Computed values

Ni8AuInSn2 in P3m1, at 8 GPa | r2SCAN | average volume per atom: 13 Å^3/atom
Ag3Pt6Ru in #156 | MACE-MPA-0 (machine-learned potential) | average volume per atom: 16 Å^3/atom
CClN in #59, at 1.5 GPa | r2SCAN+D3(BJ) | average volume per atom: 17 Å^3/atom; vs experiment: CClN (Pmmn) at ambient pressure: volume = 21.63 Å³/atom (diffraction)
Ti6O in #163, +2% biaxial strain in the (0001) plane | PBEsol | average volume per atom: 15 Å^3/atom; vs experiment: unstrained Ti6O (P-31c): volume = 15.49 Å³/atom (diffraction)
CsGeBiBr6 in P312 | HISS | average volume per atom: 42 Å^3/atom
zinc orthosilicate in #122, -2% uniaxial strain along [001] | PET-MAD-S 1.6 (machine-learned potential) | average volume per atom: 11 Å^3/atom; vs experiment: unstrained Zn2SiO4 (R-3): volume = 12.52 Å³/atom (diffraction)
Ru12YB6 in #166 | HSE06 | average volume per atom: 12 Å^3/atom
NaCl-type indium(III) arsenide | HSE06 | average volume per atom: 23 Å^3/atom; vs experiment: InAs (F-43m): volume = 27.79 Å³/atom (diffraction)
Cu2InBSe4 in Ama2 | PBEsol (remark: doubtful: it relaxed to a cell whose proportions differ from the given one's by over 8%) | average volume per atom: 20 Å^3/atom
BaPtSi in P213 | r2SCAN | average volume per atom: 25 Å^3/atom
Pd4AuLu in #216 | r2SCAN | average volume per atom: 17 Å^3/atom
Pb2SnTiO6 in P4mm | PBEsol | average volume per atom: 13 Å^3/atom